Simulation summary

SevenNet-0 (machine-learned potential) run on CoRhAg2Te8 [C2/m] finished: formation energy = -0.19 eV per atom
GGA-PBEsol run on SrZnSi2N4 [I-4, #82] finished: compression modulus = 149 GPa
HSE06+D3 run on YPSe4 [P-1], at 1.5 GPa finished: calculated minimum direct band gap = 2.040 eV
DD-PBE0 run on ordered Mg0.75Zn0.25S0.5Se0.5 [C2, #5] finished: calculated E_gap = 4.15 eV
r²SCAN run on ordered Ta0.5Nb0.5PtPd4 [C2/m, #12], uniaxial strain ε = +4.5% along [100] finished: lattice parameter a = 8.224 angstrom, b = 7.835 angstrom, lattice constant c = 6.117 angstrom, crystal density = 13.56 g/cm³, mean nearest-neighbour distance = 2.707 angstrom, minimum first-shell coordination distance d_min of Pt = 2.699 angstrom
GGA-PBEsol run on ordered Cs0.5Rb0.5LiSe [P4mm, #99] (remark: without LO-TO splitting) finished: highest optical phonon frequency at Γ = 352 1/cm
HSEsol run on TiTa2C2 [Immm, #71], lattice parameters set to HfTa2C2 values finished: frequency of the lowest Γ-point optical mode (negative values denote imaginary frequencies) = 138.0 1/cm
r²SCAN run on SrNi2P2 [I4/mmm] finished: crystal density = 5.275 g/cm³, mean nearest-neighbour distance = 2.429 angstrom, lattice parameter a = 3.886 angstrom, lattice constant c = 11.13 angstrom, mean distance d_avg of the 4 nearest atoms from the Ni site = 2.230 angstrom
SevenNet-l3i5+D3(BJ) (machine-learned potential) run on HfMo2O8 [P-3m1, #164] (remark: doubtful: the cell is unstable against strain in DFT) finished: elastic modulus C11 = 56.56 GPa, elastic modulus C12 = 118.2 GPa, elastic modulus C13 = 22.71 GPa, elastic modulus C33 = 18.76 GPa, elastic modulus C44 = -28.36 GPa
HISS+SOC run on Ga3AlBP5 [R3m] finished: calculated minimum direct band gap = 1.983 eV
LDA run on KTlSr2Br6 [R3] finished: calculated minimum direct band gap = 3.864 eV
r²SCAN run on TiNiP [P-6m2, #187] finished: crystal density = 5.818 g/cm³, mean nearest-neighbour distance = 2.313 angstrom, lattice parameter a = 3.667 angstrom, lattice constant c = 3.372 angstrom, mean distance d_avg of the 12 nearest atoms from the Ti site = 2.706 angstrom
vdW-DF2 run on B3 MgTe finished: V/N = 36.3 Å³ per atom [measured: MgTe (P63mc): volume 33.00 Å³/atom (diffraction)]
SevenNet-0 (machine-learned potential) run on Pb3SnS4 [R-3m, #166], +1.2% equibiaxial strain in (0001) finished: frequency of the lowest Γ-point optical mode (negative values denote imaginary frequencies) = -67.55 1/cm
r²SCAN run on Hg2Mn3S2Te3 [R3m, #160], lattice parameters set to Hg2Zn3S2Te3 values finished: mean nearest-neighbour distance = 2.541 angstrom, mean radius of the first coordination shell around the manganese site = 2.576 angstrom
PET-OMat-S+D3(BJ) (machine-learned potential) run on Sn2Pt2S6TeSe [Cm] (remark: doubtful: it relaxed to a cell whose proportions differ from the given one's by over 8%) finished: shear modulus (VRH average) = 29.08 GPa, Young's modulus (Voigt–Reuss–Hill average) = 72.59 GPa, largest normal-mode wavenumber at the simulation cell's Brillouin-zone center = 323.3 1/cm, excess enthalpy over a mechanical mixture of Pm SnPtS3Se and Pm SnPtS3Te = 1.261 meV per atom, polycrystalline Poisson's ratio ν (Hill average) = 0.248
HSE06+BSE run on Na2CuPS4 [I-4, #82] finished: binding energy Eb of the lowest-energy direct exciton = 0.695 eV, excitation energy of the lowest-lying bright excitonic state = 2.857 eV, refractive index at λ = 589 nm from the Bethe–Salpeter equation = 2.468
MACE-MPA-0+D3(BJ) (machine-learned potential) run on hexagonal-diamond Ge [P63/mmc, #194], strained +1.5% in shear between [0001] and [11-20] (remark: without LO-TO splitting) finished: highest optical phonon frequency at Γ = 285 1/cm [measured: unstrained Ge (4-layer polytype, P63/mmc): highest zone-centre phonon 299 cm⁻¹ (powder, Raman)]
HSE run on PbHg4S3Se2 [C2/m, #12] finished: calculated E_gap = 0.00 eV
HSE run on Y2LuAlO [P4/mmm, #123], P = 5 GPa (remark: without LO-TO splitting) finished: highest optical phonon frequency at Γ = 459 1/cm
rVV10 run on ordered BeSe0.25S0.75 [I4mm, #107] finished: CBM effective mass = 0.51 m0
r²SCAN+D3(BJ)-ATM run on RbKPo [I-4m2, #119] finished: relative permittivity εr (electronic contribution, averaged over directions) = 3.548, zero-frequency electronic refractive index (directional average) = 1.884
GGA-PBEsol run on MoFe2Al [Fm-3m, #225] (remark: not the ground state) finished: frequency of the lowest Γ-point optical mode (negative values denote imaginary frequencies) = 202.7 1/cm
rVV10 run on Sc4S3 [R-3m, #166] finished: V/N = 19.3 Å³ per atom